Computed values

Formula	Space group	System	Functional	Result	experiment
LaYAl2O6	R32	+2.4% biaxial strain in the (0001) plane, other dimensions held	DFT (r2SCAN)	calculated VBM–CBM gap 5.0 eV	-
MgZn3O4	Cm	-	HSE06@PBE	calculated Eg^dir 3.129 eV	Mg0.25Zn0.75O (alloy, wurtzite, P63mc): band gap 3.8 eV (film, 300 K, optical absorption)